Simulation summary

MgTiIrIn (space group F-43m); DFT-r2SCAN; CBM effective mass: 2.40 m0
RbNa2SbCl6 (space group R3); r2SCAN+rVV10; CBM effective mass: 1.80 m0
Sb(CH3)(N3)2 (space group P-1); r2SCAN+rVV10; CBM effective mass: 3.00 m0
Cr4OF11 (space group P1); r2SCAN+U; CBM effective mass: 4.60 m0
Ca3GeSi2O9 (space group P-1); DFT-r2SCAN; CBM effective mass: 0.52 m0
CaC2-III (space group C2/m); DFT-r2SCAN; CBM effective mass: 0.52 m0
Cs2TcBr5Cl (space group I4mm); r2SCAN+rVV10; CBM effective mass: 2.90 m0
K2HfGe2O7 (space group C2/c); DFT-r2SCAN; CBM effective mass: 0.46 m0
Ga2O3 (space group Ia-3); DFT-r2SCAN; CBM effective mass: 0.27 m0; vs experiment: Ga2O3 (beta, monoclinic, C2/m): electron mass 0.28 m_e
Cs2PtPa3O12 (space group R-3m); DFT-r2SCAN; CBM effective mass: 4.00 m0
RbPuO(AsO4) (space group C2/c); DFT-r2SCAN; CBM effective mass: 4.30 m0
NaLi2TaO4 (space group I-42m); DFT-r2SCAN; CBM effective mass: 0.81 m0